DFT results

When orthorhombic GeSe is calculated with r2SCAN0, the calculated minimum direct band gap is 2.18 eV. Measurements on GeSe (Pnma) find a smallest direct gap of 1.21 eV (orthorhombic layered, 300 K, photoreflectance).
When yttrium gallium garnet (Y3Ga5O12) (geometry: r2SCAN) is calculated with DD-RSH-CAM with spin-orbit coupling, the calculated minimum direct band gap is 6.78 eV. Experiment gives it a band gap of 6.6 eV (garnet, 298 K).
We ran GGA-PBE on wurtzite-stannite Cu2CdGeS4 (Pmn21) and found that its calculated minimum direct band gap is 0.32 eV. In experiments on it, the band gap is 2.05 eV (orthorhombic wurtzite-like, quoted from earlier experiment).
We ran r2SCANh on 3R-CuAlO2 and found that its calculated minimum direct band gap is 3.67 eV.
We ran RPBE on BaLa2ZnO5 (I4/mcm) and found that its calculated minimum direct band gap is 3.48 eV.
When Sr2Si5N8 (Pmn21) is calculated with r2SCAN+D3, the calculated minimum direct band gap is 3.75 eV. When it is measured, the optical gap is 4.4 eV (approximate, reflection spectrum).
When Tl3AsSe3 (R3m) (using the r2SCAN-rVV10 relaxed structure) is calculated with HLE17, the calculated minimum direct band gap is 1.21 eV. In experiments on Tl3AsSe3 (R3m), the band gap is 1.3 eV.
We ran revPBE on BaMn2Sb2 (I4/mmm) and found that its calculated minimum direct band gap is 0.47 eV. When BaMn2Sb2 (I4/mmm) is measured, the band gap is 0.41 eV (tetragonal ThCr2Si2-type, four-probe electrical resistivity).
When K2AgVS4 (Fddd) is calculated with B3LYP, the calculated minimum direct band gap is 2.85 eV.
We ran HLE17 on Cs3Bi2I6Cl3 (P-3m1) (using the r2SCAN-rVV10 relaxed structure) and found that its calculated minimum direct band gap is 2.58 eV. Experimentally, it has a band gap of 2.07 eV.
When SmScO3 (Pnma) (on the r2SCAN structure) is calculated with G0W0@HSE06 (remark: 4f levels left out), the calculated minimum direct band gap is 7.49 eV. Experiment gives SmScO3 (Pnma) an optical gap of 5.55 eV (from extrapolating the direct absorption edge, at an unstated temperature, by spectroscopic ellipsometry, on a film).
When BaSm2CuO5 (Pnma) is calculated with HSE06 (remark: 4f levels left out), the calculated minimum direct band gap is 3.75 eV.
We ran GGA-PBE on AgBiP2Se6 (R-3) and found that its calculated minimum direct band gap is 1.43 eV. In experiments on AgBiP2Se6 (R-3), the smallest direct gap is 1.67 eV (20 K, micro-thermoreflectance).
When BaY2ZnO5 (Pnma) is calculated with B3LYP, the calculated minimum direct band gap is 5.15 eV.
We ran HISS on Rb2TeI6 (Fm-3m) (on the r2SCAN+rVV10 structure) and found that its calculated minimum direct band gap is 2.22 eV.
When RbY(TeO3)2 (Pnma) is calculated with GGA-PBE, the calculated minimum direct band gap is 3.21 eV.